First-principles data

DFT-PBEsol gives TaWSe4 (space group P-6m2) (remark: doubtful: it includes the strain energy of another functional's geometry) a formation energy of -0.70 eV atom⁻¹. DFT-r2SCAN gives ReTiMo2Te8 (space group Pmm2) a magnetization M of 0.06 μ_B/atom. r²SCAN+rVV10 predicts that lead zirconate titanate 50/50 (Pb2ZrTiO6) (space group P4/mmm) (remark: doubtful) has an effective mass of electrons of 0.80 mₑ. DFT-PBEsol predicts that Hf3Si3N8 (space group Imm2) (P = 4 GPa) has an effective mass of electrons of 0.67 mₑ. MACE-MPA-0 (machine-learned potential) gives Ge3Si3N8 (space group Pm) (-1.2% biaxial strain in the (100) plane) a mean atomic volume of 11.4 A^3/atom. PBE0 gives CsRbYTlCl6 (space group F-43m) a calculated electronic band gap of 5.68 eV. DFT-PBEsol predicts that TaW (space group Cmme) (ε_biax = +1% in the (100) plane) has a calculated electronic band gap of 0.00 eV. DFT-PBEsol predicts that a sheet of TiSnS2Se2 (remark: doubtful) has a work function φ of 5.86 eV. PET-MAD-S 1.6+D3(BJ) (machine-learned potential) gives MoSeTe (space group P-6m2) a bulk modulus K of 38 GPa. WC gives NbSi (space group Cmmm) a DOS within ~0.2 eV of EF of 0.519 states/eV per atom and an average band velocity magnitude at EF of 7.294 10⁵ m/s. RPBE gives InAlPAs (space group P3m1) (+1% biaxial strain in the (0001) plane) (remark: without LO-TO splitting) a maximum zone-center phonon frequency (no LO-TO splitting) of 388 cm^-1. DFT (LDA) gives TiSnS3Te (space group P3m1) (remark: without LO-TO splitting) a maximum zone-center phonon frequency (no LO-TO splitting) of 357 cm^-1. PET-OMat-S (machine-learned potential) predicts that CrNiSb (space group P-62m) (ε_biax = +0.5% in the (0001) plane) has an energy relative to the unstrained structure of 0.299 meV per atom and an average in-plane stress (σxx + σyy)/2 (tensile > 0) of 0.571 GPa. PET-OMat-S (machine-learned potential) gives Cs2ZrPCl (space group P-6m2) (remark: without LO-TO splitting) a maximum zone-center phonon frequency (no LO-TO splitting) of 297 cm^-1. PBE+U predicts that CaNiSi2O6 (space group C2/c) (uniaxial strain ε = +1% along [001]) has a calculated electronic band gap of 4.45 eV. DFT (LDA) gives Si5C3Ge2 (space group Imm2) a formation energy of 0.53 eV atom⁻¹. In experiments on In0.5Ga0.5N (alloy, wurtzite, P63mc), the band gap is 1.75 eV (film, 295 K, optical absorption). HSE06@PBE gives InGaN2 (space group R-3m) (P = 4 GPa) a calculated smallest valence-to-conduction band gap at the same k-point of 1.803 eV. DFT-PBE predicts that MnCoAlSn (space group F-43m) has a volumetric mass density of 7.089 g cm⁻³, an average nearest-neighbor distance ⟨dNN⟩ of 2.703 angstrom, a lattice constant a of 6.242 angstrom and an average distance from the Co site to its 8 nearest neighbors of 2.703 angstrom. GLLB-SC predicts that Pb2AlBiO6 (space group Fm-3m) (P = 8 GPa) (remark: doubtful: the differences between the cells may be largely numerical noise or rounding) has an effective mass of electrons of 0.35 mₑ. DFT-r2SCAN gives LaLuY2O6 (space group Pm) (uniaxial strain ε = -2% along [010]) an energy relative to the unstrained structure of 1.428 meV per atom and a uniaxial stress σ (positive in tension) of -1.668 GPa. DFT-PBE gives NbRh3 (space group Pm-3m) an elastic tensor component C44 of 183.2 GPa, a polycrystalline Poisson's ratio ν (Hill average) of 0.252, a polycrystalline longitudinal elastic wave velocity vl of 6.369 km s⁻¹, a speed of sound (shear waves, polycrystal) of 3.668 km s⁻¹ and a Debye temperature from elastic wave velocities of 492.6 K. DFT-PBEsol gives TaTi3Si4 (space group Pmmm) (-3% uniaxial strain along [001], other dimensions held) (remark: doubtful) an energy relative to the unstrained structure of 12.18 meV per atom. MACE-MPA-0 (machine-learned potential) gives GeTiO4 (space group P6_3mc) a mean atomic volume of 23.1 A^3/atom. SevenNet-l3i5 (machine-learned potential) predicts that ScGe2TaO6 (space group Fm-3m) has a lowest zone-centre optic mode frequency (negative when imaginary) of -289.6 cm^-1. DFT (LDA) gives HfGeSi4N8 (space group R3m) (ε_biax = -3% in the (10-10) plane) an effective mass of electrons of 0.40 mₑ. Stillinger-Weber (force field) predicts that CdZn4Se5 (space group I-4m2) (+1.2% biaxial strain in the (001) plane) has an energy relative to the unstrained structure of 2.208 meV per atom and an average in-plane stress (σxx + σyy)/2 (tensile > 0) of 1.243 GPa. PET-MAD-S 1.6 (machine-learned potential) gives Y2Sc5AlN8 (space group P4/mmm) a bulk modulus K of 181 GPa. DFT-PBEsol gives Cu2ScGaO4 (space group P-3m1) (P = 3 GPa) a lowest zone-centre optic mode frequency (negative when imaginary) of 40.34 cm^-1. PW91 gives ReSSe (space group P-3m1) (remark: doubtful: it includes the strain energy of another functional's geometry) a formation energy of -0.20 eV atom⁻¹. DFT-PBE gives AuPdSn2 (space group P-31m) a formation energy of -0.26 eV atom⁻¹. DFT-PBE gives pyrite-type PtP2 (space group Pa-3) an elastic tensor component C44 of 97.98 GPa, a polycrystalline Poisson's ratio ν (Hill average) of 0.219, a polycrystalline longitudinal elastic wave velocity vl of 6.151 km s⁻¹, a speed of sound (shear waves, polycrystal) of 3.690 km s⁻¹ and a Debye temperature from elastic wave velocities of 483.1 K. rSCAN predicts that NaPdCdGa2 (space group P4/nmm) (keeping the SrPdCdGa2 lattice) (remark: doubtful: the k-mesh, or the interpolation on it, may be too coarse) has a DOS within ~0.2 eV of EF of 0.394 states/eV per atom.